Benchmark for GeCN3H6I3 (P21/c)

Volume. Calculations give 18.07 Å³/atom with r2SCAN+rVV10. Measurements give 18.71 Å³/atom (293 K, diffraction).